First-principles data

| compound | symmetry | case | method | remark | V/N [A^3/atom] | measured |
|---|---|---|---|---|---|---|
| KBaI2Br | No. 123 | at 1.5 GPa | r2SCAN | - | 51.6 | - |
| Ti6In2O | Fm-3m | - | SCAN | - | 15.9 | - |
| TeBiCl | No. 156 | - | MACE-MPA-0+D3(BJ) (machine-learned potential) | - | 32.9 | - |
| Zr4AlN5 | No. 166 | - | PBEsol | - | 11.2 | - |
| Nb4MgC2As | P-6m2 | - | PET-OMAD-S (machine-learned potential) | - | 14.9 | - |
| Zr2NiSi2 | No. 71 | - | PET-OMat-S (machine-learned potential) | - | 16.1 | - |
| Cu2Ge | No. 225 | - | LDA | - | 14.1 | - |
| wurtzite ZnS | P63mc | +1.5% biaxial strain in the (11-20) plane | PBEsol | - | 19.6 | unstrained ZnS (P63mc): volume 19.81 Å³/atom (diffraction) |
| carbon diselenide (CSe2) | No. 64 | at 0.5 GPa | HSE06+D3 | - | 29.9 | - |
| NpCo2 | No. 227 | - | MACE-MPA-0 (machine-learned potential) | - | 14.5 | volume 14.56 Å³/atom (diffraction) |
| CsCl-type MnPd | - | -1.2% biaxial strain in the (001) plane | PBEsol | not the ground state | 14.5 | unstrained MnPd (Pm-3m): volume 15.63 Å³/atom (diffraction) |
| Li3MgRu4Zn4 | Cm | - | PET-OMat-S (machine-learned potential) | - | 13.8 | - |
| Mg2CdZnS4 | P3m1 | - | HSE06 | - | 22.7 | - |
| CaGa2S4 | I4/m | - | PET-MAD-S 1.6 (machine-learned potential) | - | 23.8 | CaGa2S4 (P21/c): volume 22.55 Å³/atom (270 K, diffraction) |
| AgCu2Sb4 | No. 166 | - | HISS | - | 22.3 | - |
| In3Ga2PAs4 | No. 8 | - | r2SCAN | - | 25.5 | - |
| La4Y3AlO12 | No. 2 | - | PET-OMAD-S (machine-learned potential) | - | 14.2 | - |
| xenon (Xe) | No. 229 | - | rVV10 | - | 55.2 | - |
| CuNi2In2 | No. 164 | - | PBEsol | - | 15.5 | - |
| weberite-type La3NbO7 | No. 62 | -2.4% biaxial strain in the (100) plane | PET-OMat-S (machine-learned potential) | - | 15.0 | unstrained La3NbO7 (Pnma): volume 14.94 Å³/atom (diffraction) |
| Nb10Ge7 | No. 162 | - | PBEsol | - | 16.4 | - |
| SrAu2O2 | No. 141 | - | PBEsol | - | 17.0 | - |
| InGaPAs | No. 8 | - | MACE-MPA-0 (machine-learned potential) | - | 25.2 | - |
| AgBiS | No. 1 | - | PET-OMAD-S (machine-learned potential) | - | 24.8 | - |